With PBE, we obtain for Sr2TlAsI2 (P-6m2) a lowest zone-center optical phonon frequency (negative if imaginary) of 30.98 cm⁻¹.
With PET-OMat-S (machine-learned potential), we obtain for PtSn4 (Ccce) (+1.5% biaxial strain in the (001) plane) a V/N of 25.3 Å3/atom. In the lab, unstrained PtSn4 (Ccce) shows a volume of 23.39 Å³/atom (diffraction).